| Crystal | Space group | System | Theory | Remark | Calculated band gap [eV] | experiment |
|---|---|---|---|---|---|---|
| Cu4ZrPd3 | #229 | - | DFT-PBE | - | 0.00 | - |
| alpha-SnSe | #62 | two-dimensional structure, 1-layer-thick film | rVV10 | doubtful | 0.98 | SnSe (alpha phase monolayer, staggered black-phosphorus type, Pnma): band gap 2.12 eV (monolayer, film, 4.2 K, scanning tunneling spectroscopy) |
| L10 PdPt | #123 | - | rev-vdW-DF2 | - | 0.00 | - |
| BiNbO4 | #13 | (010) surface plane, 11.5 Å thick film | DFT-PBE | - | 2.56 | bulk BiNbO4 (phase not stated): band gap 2.6 eV |
| WSSe | P-3m1 | - | HSE06@PBE | - | 0.69 | WSSe (P3m1): optical gap 1.9 eV (film, 1 layer, 0 K, photoluminescence) |
| ε-Ni3N | - | (11-20) surface plane, 6.9 Å thick film | DFT-PBEsol | - | 0.00 | - |
| GeSnO4 | Cmmm | (010) surface, 13.3 Å film | TPSS | - | 1.25 | - |
| ordered CdS0.6Se0.4 | #119 | (100) surface plane, 6.3 Å thick film | DFT-r2SCAN | - | 1.93 | - |
| Al2Ti | Fm-3m | (111) surface, 14.2 Å film | vdW-DF-cx | - | 0.00 | - |
| scheelite-type ZrGeO4 | - | - | PBE0@PBE | - | 6.75 | - |
| orthorhombic CsPbBr3 | #62 | (010) surface plane, 4.5 Å thick film | DFT-HSE06 | - | 4.69 | - |
| ordered CoGe0.5Si0.5 | #12 | - | DFT-r2SCAN | - | 0.00 | - |